WSeTe (C2/m), -3% biaxial strain parallel to (100) by HSE06+D3(BJ) → calculated E_gap 0.0 eV
COS (R3m) by DFT (LDA) → calculated E_gap 4.2 eV
BeZnTe2 (R3m), +4.5% (0001) biaxial strain, out-of-plane dimension fixed by DFT-r2SCAN → calculated E_gap 2.1 eV
LiN3 (I4/mcm) by DFT (LDA) → calculated E_gap 3.5 eV
InAlPSb (P2221) by mBEEF → calculated E_gap 0.8 eV
Ta3CuZn2 (P4/mmm) by PBEsol+SOC → calculated E_gap 0.0 eV
Sr2NbO4 (I4/mmm), uniaxial strain ε = +2% along [110] by HSEsol → calculated E_gap 0.0 eV
GaAl3PAs3 (Amm2), +3% biaxial strain parallel to (001) by GLLB-SC → calculated E_gap 1.6 eV
LuTaO4 (I-4m2) by DFT (LDA) → calculated E_gap 2.5 eV
In3Ga2P4Sb (Cm) by DFT-PBEsol → calculated E_gap 0.4 eV
GaAl4As2Bi3 (I-4m2) by vdW-DF-cx → calculated E_gap 0.0 eV
scheelite-type ScVO4 (I41/a) by evGW@r2SCAN → calculated E_gap 5.0 eV [measured: ScVO4 (I41/amd): optical gap = 3.49 eV (77 K, lowest band of the luminescence excitation spectrum)]
LaCu2InO4 (P-3m1), +3% (0001) biaxial strain, out-of-plane dimension fixed by OFR2 → calculated E_gap 0.1 eV
Ga7AlSe8 (P3m1) by DFT-r2SCAN → calculated E_gap 1.4 eV
Mg8Se5S3 (I4/mmm) by r2SCAN+rVV10 → calculated E_gap 2.6 eV
Ir2RhAl3 (Cmmm), +2% biaxial strain parallel to (001) by TPSS → calculated E_gap 0.0 eV